First-principles data

- wurtzite cadmium telluride: r²SCAN (remark: without LO-TO splitting) top optical phonon 143 cm-1; vs experiment: CdTe (F-43m): highest zone-centre phonon = 141 cm⁻¹ (Raman scattering)
- Hf2 K1 O6 Sc1 (P4/mmm): SevenNet-l3i5 (machine-learned potential) (remark: without LO-TO splitting) top optical phonon 846 cm-1